Task: estimate the PBEsol result for BaSrTi2O6 (barium strontium titanium oxide) in Amm2, no. 38 ((001) in-plane biaxial strain of +2%) (remark: without LO-TO splitting).
Answer: highest-frequency Γ mode without LO–TO splitting 659 1/cm

Q: What does rev-vdW-DF2 give for Zr2TiMoS8 (zirconium titanium molybdenum sulfide) in P2/m, no. 10?
A: The average of the 3 shortest interatomic distances from the S site is 2.495 angstrom.

Q: What does rVV10 give for BN in P63/mmc, no. 194 ((0001) in-plane biaxial strain of -0.5%) (remark: without LO-TO splitting)?
A: The highest-frequency Γ mode without LO–TO splitting is 1358 1/cm.
As measured, unstrained BN (hexagonal, P63/mmc) has a highest zone-centre phonon of 1370 cm⁻¹ (Lorentz oscillator parameters from literature infrared data).

Task: estimate the SevenNet-l3i5+D3(BJ) (machine-learned potential) result for ScAl5N6 in R3 (remark: without LO-TO splitting).
Answer: highest-frequency Γ mode without LO–TO splitting 771 1/cm

Q: What does r²SCAN+D3(BJ) give for InGaSe2 (indium gallium selenide) in R3m, no. 160 (uniaxial strain ε = +3% along [1-100])?
A: The mean transverse normal strain is -0.748 %.

Q: What does TPSS give for w-InN?
A: The lowest Γ-point phonon frequency excluding acoustic modes (imaginary reported as negative) is 80.33 1/cm.

Q: What does r²SCAN give for intermetallic Zr4AgCu in C2/m, no. 12 (uniaxial strain ε = +0.75% along [010])?
A: The longest center-to-vertex distance in the Zr coordination polyhedron is 3.620 angstrom and the mean transverse normal strain is -0.253 %.

Q: What does PBEsol give for intermetallic AuCu3Sn4 in C2/m, no. 12 ((001) in-plane biaxial strain of -0.8%)?
A: The theoretical electronic band gap is 0.0 eV.